Comparing methods with experiment: lattice constant a

### hexagonal GdInO3
| source | value | notes |
|---|---|---|
| PBE+U | 6.431 Å | calculated |
| DFT-PBEsol | 6.335 Å | calculated |
| measured | 6.33 Å | 273 K, diffraction |

### Er3Al5O12 garnet
| source | value | notes |
|---|---|---|
| DFT-PBE | 12.05 Å | calculated |
| DFT-PBEsol | 11.92 Å | calculated |
| DFT (LDA) | 11.8 Å | calculated |
| measured | 11.98 Å | garnet |
| measured | 11.993 Å | garnet |

### Ta2CrB2 (P4/mbm)
| source | value | notes |
|---|---|---|
| DFT-PBE | 5.934 Å | calculated |
| DFT-r2SCAN | 5.917 Å | calculated |
| measured | 5.905 Å | powder, experimental cell quoted from ICSD 613557 |

### CdCuF4 (I4/mcm)
| source | value | notes |
|---|---|---|
| DFT-PBE | 5.449 Å | calculated |
| measured | 5.328 Å | 293 K, diffraction |

### Ti2In5 (P4/mbm)
| source | value | notes |
|---|---|---|
| DFT-PBEsol | 9.933 Å | calculated |
| DFT-r2SCAN | 10.03 Å | calculated |
| measured | 10.004 Å | single crystal, X-ray diffraction |

### C40 WAl2
| source | value | notes |
|---|---|---|
| DFT-r2SCAN | 4.832 Å | calculated |
| measured | 4.742 Å | X-ray diffraction |

### Li3BN2 (P42/mnm)
| source | value | notes |
|---|---|---|
| DFT-PBEsol | 4.634 Å | calculated |
| DFT-r2SCAN | 4.626 Å | calculated |
| measured | 4.644 Å | diffraction |

### rock-salt MgSe
| source | value | notes |
|---|---|---|
| DFT-PBE | 5.504 Å | calculated |
| DFT-HSE06 | 5.456 Å | calculated |
| DFT-PBEsol | 5.448 Å | calculated |
| measured | 5.45 Å | rock-salt, 298 K |
| measured | 5.451 Å | NaCl type |
| measured | 5.462 Å | rock salt |